Calculated properties

compound, space group, case, theory, remark, result, expt.
MoReS4, #7, "sheet, layer count 2", r2SCAN+D3(BJ), -, density of states within about 0.2 eV of the Fermi level 0.567 states/eV per atom, -
BaSrCa2Sb2O, #44, -, r²SCAN, -, volume 30 Å³ per atom, -
kesterite copper zinc germanium sulfide, #82, "As at the Ge position (As_Ge), 1/4 substitution", HSE06, -, computed widest gap near the Fermi level 0.823 eV; computed gap between filled and empty levels 0.000 eV, "undoped Cu2ZnGeS4 (I-4): band gap = 2.11 eV (10 K, optical transmission)"
TiPd2Au4, #12, -, PBEsol, without LO-TO splitting, highest zone-center phonon 225 cm⁻¹, -